DFT results

HSE06@PBE predicts that MgO2Zn (space group R-3m, #166) (+2% biaxial strain in the (0001) plane) has a calculated bandgap energy of 3.98 eV. As measured, MgO2Zn (alloy, P63mc) has a band gap of 4.5 eV (film).

SevenNet-l3i5 (machine-learned potential) predicts that Ge2NiPd2Si (space group P-4m2, #115) (-2.4% biaxial strain in the (001) plane) has an average volume per atom of 15.1 Å³/atom.

r2SCAN predicts that selenium (Se) (space group C2/m, #12) (at 4.5 GPa) has a maximum first-shell bond length around selenium of 3.016 Å and a ΔV/V0 of -6.670 %.

PBE predicts that a sheet of SnBiInTe4 (-0.75% biaxial strain in its plane) has an average nearest-neighbor distance ⟨dNN⟩ of 3.056 Å, a separation of the outermost nuclei along the surface normal of 11.06 Å, a shortest bond length from In to its first coordination sphere of 2.909 Å and a maximum first-shell bond length around indium of 3.214 Å.

PBE+D3 predicts that HgP2 (space group P21/c) (remark: doubtful: it includes the strain energy of another functional's geometry) has a heat of formation of -0.07 eV per atom.

PBE predicts that h-scandium nitride (space group P63/mmc, #194) has a calculated bandgap energy of 0.47 eV. Experimentally, ScN (Fm-3m) has a band gap of 0.9 eV.

PBE+D3(BJ) gives AuGaI4 (space group C2/m, #12) (at 3 GPa) (remark: doubtful) a cell parameter a of 13.21 Å, a c of 7.157 Å and an average nearest-neighbor distance ⟨dNN⟩ of 2.649 Å.

PBE predicts that niobium monoxide (NbO) (space group Pm-3m, #221) (+2% biaxial strain in the (001) plane) has a lowest zone-center optical phonon frequency (negative if imaginary) of 121.8 cm-1.

PBEsol predicts that YGdCuO4 (space group Cmcm) has an average volume per atom of 12.3 Å³/atom.

LDA predicts that Ge3SSeTe (space group P3m1, #156) has an elastic tensor component C33 of 61.03 GPa, an elastic tensor component C44 of 41.23 GPa, a Poisson's ratio (Voigt–Reuss–Hill average) of 0.240, a longitudinal acoustic velocity (polycrystalline average) of 4.075 km s⁻¹, a transverse wave speed cT in a polycrystalline solid of 2.384 km s⁻¹ and a Debye temperature from elastic wave velocities of 280.8 K.

PBE+D3(BJ) gives In3P2Sb (space group C2221) (remark: doubtful: it includes the strain energy of another functional's geometry) an energy relative to the ordered I-4m2 structure of -9.949 meV atom⁻¹.

PBEsol gives a sheet of aluminum chloride (AlCl3) (+2% biaxial strain in its plane) (remark: doubtful) an average electron effective mass of 0.61 m₀.